orthorhombic IrPt2CoAl4 in Cmmm by DFT (r2SCAN) -> average volume per atom 13 Å3/atom
TaMoN2 in Pmm2, Pmm2 order with 50% unlike pairs by DFT (PBEsol) -> average volume per atom 10 Å3/atom
cubic La3RuSn in Pm-3m, P = 1 GPa by HSE12s -> average volume per atom 31 Å3/atom
orthorhombic V2Sn in Cmcm by DFT (r2SCAN) -> average volume per atom 16 Å3/atom
monoclinic InB3NP3 in Pm by DFT (r2SCAN) -> average volume per atom 13 Å3/atom
tetragonal K2CdGeSe4 in I-4 by PET-MAD-S 1.6 (machine-learned potential) -> average volume per atom 31 Å3/atom
orthorhombic Ni3Pd in Imm2 by EAM (force field) -> average volume per atom 12 Å3/atom
tetragonal La2RhAl4Ge2 in I4/mmm by DFT (PBEsol) -> average volume per atom 20 Å3/atom
ZrTaMo2S8 in Pmm2, +2% biaxial strain in the (010) plane by rev-vdW-DF2 -> average volume per atom 20 Å3/atom
tetragonal Ti2Zr2O in P4/mmm, biaxially strained by +0.8% in the (110) plane by LAK -> average volume per atom 18 Å3/atom
rhombohedral TaNi4 in R-3m by DFT (r2SCAN) -> average volume per atom 12 Å3/atom
orthorhombic CeNiAlSi3 in Cmcm by DFT (r2SCAN) -> average volume per atom 16 Å3/atom
LuScNi2Ga4 in Amm2 by DFT (r2SCAN) -> average volume per atom 16 Å3/atom
monoclinic NbRu3O8 in C2/m, biaxially strained by +1% in the (001) plane by DFT (r2SCAN) -> average volume per atom 11 Å3/atom
Ag5NO4Se in P4/nmm by DFT (PBEsol) -> average volume per atom 14 Å3/atom
monoclinic Cd2Sn2AsSb3 in C2, biaxially strained by -1.5% in the (100) plane by SG4 -> average volume per atom 32 Å3/atom
rhombohedral Nb3Mo2Cu2 in R3m, P = 1.5 GPa by DFT (r2SCAN) -> average volume per atom 16 Å3/atom
monoclinic C6H4BrNO3 in P2_1/c by rVV10 -> average volume per atom 12 Å3/atom; vs experimental value: volume 12.58 Å³/atom (293 K, diffraction)
trigonal In2TeSe in P3m1 by rev-vdW-DF2 -> average volume per atom 33 Å3/atom
tetragonal LaHgGa2Al4 in P4/mmm by PBEsol+D3 -> average volume per atom 20 Å3/atom
Be2Sn2P3As in C2 by PET-OMAD-S (machine-learned potential) -> average volume per atom 20 Å3/atom
triclinic Ba4Si2N4Br2ICl in P1 by DFT (PBEsol) -> average volume per atom 27 Å3/atom
orthorhombic Ag3PSe4 in Pmn2_1, biaxially strained by -1.5% in the (001) plane by PET-OMat-S+D3(BJ) (machine-learned potential) -> average volume per atom 23 Å3/atom
tetragonal ScB4P5 in I-4 by PET-MAD-S 1.6+D3(BJ) (machine-learned potential) -> average volume per atom 14 Å3/atom